Computed values

1. SnGeO2 (space group P4/nmm), Al substituting for Sn, 1 in 8: DD-RSH-CAM calculated widest gap near the Fermi level 0.575 eV, calculated gap between filled and empty levels 0.519 eV, net spin moment of the cell 1 μB, largest spin moment on one atom 0.081 μB
2. Ga3Al3P2As4 (space group Pmm2), Ge_Ga (next to 3 As and 1 P), site fraction 1/6: MGGAC calculated widest gap near the Fermi level 1.734 eV, calculated gap between filled and empty levels 0.000 eV
3. ordered Mg0.25Zn0.75S (space group P3m1), Vac_Zn (q = 0) (site 5 of 6), periodic cell with 48 atoms: DD-r2SCANH (remark: doubtful: the moment doesn't fit the electron count, so bands are partly filled on this k-mesh) calculated widest gap near the Fermi level 3.045 eV, calculated gap between filled and empty levels 0.000 eV, net spin moment of the cell 1 μB, largest spin moment on one atom 0.433 μB; vs expt.: Mg0.25Zn0.75S (alloy, P63mc): band gap 3.95 eV (film, 300 K, optical transmission)
4. HfTi2GeO8 (space group Cm): DFT (PBEsol) calculated widest gap near the Fermi level 2.599 eV, calculated gap between filled and empty levels 2.599 eV
5. Ca3MgO4 (space group P4/mmm), Vac_Ca (q = 0) (site 2 of 2), periodic cell with 32 atoms: r2SCANh calculated widest gap near the Fermi level 4.138 eV, calculated gap between filled and empty levels 0.000 eV, net spin moment of the cell 2 μB, largest spin moment on one atom 0.685 μB
6. wurtzite SiC: DD-PBE0 calculated widest gap near the Fermi level 3.250 eV, calculated gap between filled and empty levels 3.250 eV; vs expt.: band gap 3.3 eV (2H)
7. MgCd5ZnTe7 (space group R3m): r2SCAN meta-GGA calculated widest gap near the Fermi level 1.272 eV, calculated gap between filled and empty levels 1.272 eV
8. Pb2SnSTe2 (space group P3m1): HSE06 hybrid DFT calculated widest gap near the Fermi level 0.692 eV, calculated gap between filled and empty levels 0.692 eV
9. ordered In0.6Al0.4Sb (space group R3m), Ga_Al (site 2 of 2), site fraction 1/8: HSE06 hybrid DFT calculated widest gap near the Fermi level 0.798 eV, calculated gap between filled and empty levels 0.798 eV
10. Cs2AgCl3 (space group Pnma): HSEsol calculated widest gap near the Fermi level 4.333 eV, calculated gap between filled and empty levels 4.333 eV
11. LiNbO3-type ZnSnO3, Cd_Sn, site fraction 1/8: HSE06 hybrid DFT calculated widest gap near the Fermi level 1.916 eV, calculated gap between filled and empty levels 1.051 eV, net spin moment of the cell 2 μB, largest spin moment on one atom 0.369 μB; vs expt.: undoped ZnSnO3 (R3c): band gap 3.4 eV
12. BaMnCO3F2 (space group P6_3/m), Cl_O, site fraction 1/18: HSE06 hybrid DFT calculated widest gap near the Fermi level 3.444 eV, calculated gap between filled and empty levels 3.444 eV, net spin moment of the cell 29 μB, largest spin moment on one atom 4.382 μB
13. Mg2HfO4 (space group Fd-3m): RS-DDH calculated widest gap near the Fermi level 7.087 eV, calculated gap between filled and empty levels 7.087 eV
14. SnSi5Ge6 (space group P2), As substituting for Ge (next to 3 Si and 1 Sn), 1 in 12: r2SCAN meta-GGA calculated widest gap near the Fermi level 0.375 eV, calculated gap between filled and empty levels 0.000 eV
15. SO3 (space group P2_1/c), Br_O (site 1 of 3), site fraction 1/24: r2SCAN meta-GGA calculated widest gap near the Fermi level 2.144 eV, calculated gap between filled and empty levels 1.275 eV
16. 6H-perovskite Ba3LaRu2O9: PBEsol0 calculated widest gap near the Fermi level 2.068 eV, calculated gap between filled and empty levels 2.068 eV, largest spin moment on one atom 1.597 μB; vs expt.: ordered moment 1.4 μB (6-layer polytype, for Ru, 1.6 K, neutron powder diffraction)
17. WMoSe2Te2 (space group Pmm2), Vac_Te (q = 0) (next to 3 Mo), periodic cell with 24 atoms: HSE06 hybrid DFT calculated widest gap near the Fermi level 0.379 eV, calculated gap between filled and empty levels 0.379 eV
18. SrGa2Te4 (space group Cccm), La substituting for Sr, 25% La: r2SCAN meta-GGA calculated widest gap near the Fermi level 0.596 eV, calculated gap between filled and empty levels 0.000 eV; vs expt.: undoped SrGa2Te4 (I4/mcm): band gap 0.93 eV (powder, 295 K, diffuse reflectance)
19. Cs2GeSe4 (space group P-1), Xe_i (q = 0), periodic cell with 28 atoms: r2SCAN meta-GGA calculated widest gap near the Fermi level 2.052 eV, calculated gap between filled and empty levels 2.052 eV
20. Ca2NH (space group R-3m): DD-RSH-CAM calculated widest gap near the Fermi level 3.591 eV, calculated gap between filled and empty levels 3.591 eV
21. Be26AsTe27 (space group F-43m): WC calculated widest gap near the Fermi level 1.018 eV, calculated gap between filled and empty levels 0.000 eV
22. CsZnAs (space group P-6m2), As_i (q = 0), periodic cell with 36 atoms: r2SCAN+rVV10 calculated widest gap near the Fermi level 0.995 eV, calculated gap between filled and empty levels 0.000 eV
23. Rb2CrH5 (space group P4/mmm): HSE06 hybrid DFT (remark: not the ground state) calculated widest gap near the Fermi level 3.207 eV, calculated gap between filled and empty levels 3.207 eV, largest spin moment on one atom 2.408 μB
24. Rb2As2SSe3 (space group P1), Se_S (q = 0), periodic cell with 32 atoms: sX-LDA calculated widest gap near the Fermi level 1.859 eV, calculated gap between filled and empty levels 1.859 eV
25. wurtzite-stannite Cu2ZnSiSe4, Fe_Cu, site fraction 1/8: HSE06 hybrid DFT (remark: doubtful) calculated widest gap near the Fermi level 0.922 eV; vs expt.: undoped Cu2ZnSiSe4 (orthorhombic, wurtzite-derived, Pmn21): band gap 2.2 eV
26. PbSnSe2, neutral Pb-on-Sn antisite in a sheet, 36-atom cell: HSEsol calculated widest gap near the Fermi level 1.221 eV, calculated gap between filled and empty levels 1.221 eV
27. Ba3SrNb2O9 (space group P-3m1), Hf_Nb, site fraction 1/4: SCAN0 calculated widest gap near the Fermi level 3.536 eV, calculated gap between filled and empty levels 0.000 eV, net spin moment of the cell 1 μB, largest spin moment on one atom 0.320 μB
28. Pb3O4 (space group Pbam), B_O (4-fold site), site fraction 1/16: DD-RSH-CAM (remark: doubtful) calculated widest gap near the Fermi level 0.453 eV, net spin moment of the cell 0.500 μB, largest spin moment on one atom 0.164 μB; vs expt.: undoped Pb3O4 (red lead, P42/mbc): band gap 2.25 eV
29. ordered Cd0.75Zn0.25Te (space group Pm), Vac_Cd (q = 0) (site 1 of 3), periodic cell with 32 atoms: HSE06 hybrid DFT (remark: doubtful: the moment doesn't fit the electron count, so bands are partly filled on this k-mesh) calculated widest gap near the Fermi level 1.395 eV, calculated gap between filled and empty levels 0.000 eV, net spin moment of the cell 1.25 μB, largest spin moment on one atom 0.199 μB
30. Sr2Zn2Sb2O (space group P6_3/mmc): r2SCAN meta-GGA calculated widest gap near the Fermi level 0.920 eV, calculated gap between filled and empty levels 0.920 eV
31. Rb2K4Tl2SeCl7 (space group C2/m), closely spaced impurity pair: r2SCAN meta-GGA calculated widest gap near the Fermi level 3.147 eV, calculated gap between filled and empty levels 0.497 eV
32. rhombohedral KNbO3, Pb_Nb, site fraction 1/7: r2SCAN+rVV10 calculated widest gap near the Fermi level 2.754 eV, calculated gap between filled and empty levels 0.000 eV